Q: What does PET-OMat-S (machine-learned potential) give for a neutral Ir vacancy in Ca2Ir3O8 (space group R-3m) (26-atom cell, from the pure elements)?
A: The formation energy is 2.0 eV.

Q: What does hybrid DFT (HSE06) give for the (100) surface of LiZnPO4 (space group I-4) (4.7 Å film)?
A: The mean distance to the nearest neighbour is 1.621 Å, the distance between the film's outermost nuclei is 4.128 Å and the shortest distance between two atoms is 1.487 Å.

Task: estimate the BLYP result for Fe substituting for Ca in scheelite-type CaMoO4 (space group I41/a) (1 in 4) (remark: doubtful: it includes the strain energy of another functional's geometry).
Answer: substitution energy 6.5 eV

Q: What does DFT (r2SCAN) give for a neutral Co monovacancy (next to 8 Fe) in Co2Fe (space group P4/mmm) (24 atoms per supercell)?
A: The mean outward shift of the defect site's first shell of neighbours is -0.062 Å and the largest shift of a host atom is 0.062 Å.

Q: What does PET-OMAD-S (machine-learned potential) give for a (1 1 0) slab of BiAuCa (space group F-43m) (14.5 Å slab)?
A: The surface energy is 0.7 J/m2.

Q: What does hybrid DFT (HSE06) give for Al2CuNi (space group Fm-3m)?
A: The density of states within about 0.4 eV of the Fermi level is 0.184 states/eV per atom.

Q: What does DFT (r2SCAN) give for V3Ni2 (space group I4/mmm)?
A: The lattice constant a is 2.506 Å, the lattice constant c is 19.06 Å, the density is 7.501 g/cm³, the mean distance to the nearest neighbour is 2.506 Å and the shortest distance between two atoms is 2.506 Å.

Q: What does hybrid DFT (HSE06) give for a freestanding sheet of TiS2?
A: The calculated widest gap near the Fermi level is 0.806 eV and the calculated gap between filled and empty levels is 0.806 eV.

Q: What does SCAN give for Ag5Sr (space group F-43m)?
A: The density of states within about 0.4 eV of the Fermi level is 0.407 states/eV per atom.

Task: estimate the DFT (r2SCAN) result for Nb2V3Rh (space group P63/mmc).
Answer: density of states within about 0.4 eV of the Fermi level 0.985 states/eV per atom

Task: estimate the HSE12+SOC result for Ti2NbCN2 (space group I4mm).
Answer: calculated band gap 0.0 eV

Q: What does AM05 give for a neutral Sc monovacancy in Sc3O (space group P63/mcm) (Sc-rich limit, 24-atom supercell) (remark: doubtful: it includes the strain energy of another functional's geometry)?
A: The formation energy is 2.3 eV.

Task: estimate the DFT-PBEsol result for InZnRhZr (space group F-43m) (remark: without LO-TO splitting).
Answer: highest zone-center phonon 197 cm-1

Q: What does GAM give for Y2Ir3Ga (space group P63/mmc) (remark: doubtful: it includes the strain energy of another functional's geometry)?
A: The formation energy is -0.6 eV/atom.

Q: What does DFT-PBEsol give for Co2Sc5 (space group C2/c) (remark: without LO-TO splitting)?
A: The highest zone-center phonon is 251 cm-1.

Q: What does HSE06+D3 give for In5GaSe3S3 (space group Cm)?
A: The calculated smallest direct gap is 1.551 eV.

Q: What does M05 give for U-site Ta in UCs2S4 (space group I4/mmm) (site fraction 1/5) (remark: doubtful: the k-mesh, or the interpolation on it, may be too coarse)?
A: The calculated widest gap near the Fermi level is 1.411 eV.

Task: estimate the DFT (r2SCAN) result for Ge-site Al in YMgGe (space group I4/mmm) (site fraction 1/10).
Answer: lattice constant a 4.192 Å, lattice constant c 15.31 Å, mean distance from the doped site to its 9 nearest neighbours 3.001 Å and change in volume per atom 0.833 %

Task: estimate the r²SCAN+SOC result for WV6Si (space group Pm-3).
Answer: density of states within about 0.4 eV of the Fermi level 0.879 states/eV per atom

Task: estimate the hybrid DFT (HSE06) result for a sheet of MnS2 (space group R-3m) (1 layer) (remark: doubtful).
Answer: calculated band gap 0.6 eV
Measurements on bulk MnS2 (Pa-3) find a band gap of 2.0 eV (approximate value quoted from Zhou et al.).

Task: estimate the TASK result for a neutral Au-on-In antisite defect in InCu4Au (space group F-43m) (24 atoms per supercell).
Answer: density of states within about 0.4 eV of the Fermi level 0.296 states/eV per atom

Task: estimate the EAM (force field) result for Au3Ag9Pd2Mg2 (space group Amm2).
Answer: volume 17 Å³/atom

Q: What does hybrid DFT (HSE06) give for the (110) surface of K2NiF6 (space group Fm-3m) (5.7 Å film)?
A: The surface energy is 0.2 J/m2.

Task: estimate the DFT-PBEsol result for a neutral Ba monovacancy (site 1 of 2) in Fe2NbBa3O9 (space group P-3m1) (30 atoms per supercell).
Answer: net spin moment of the cell 15.24 μB and largest spin moment on one atom 2.956 μB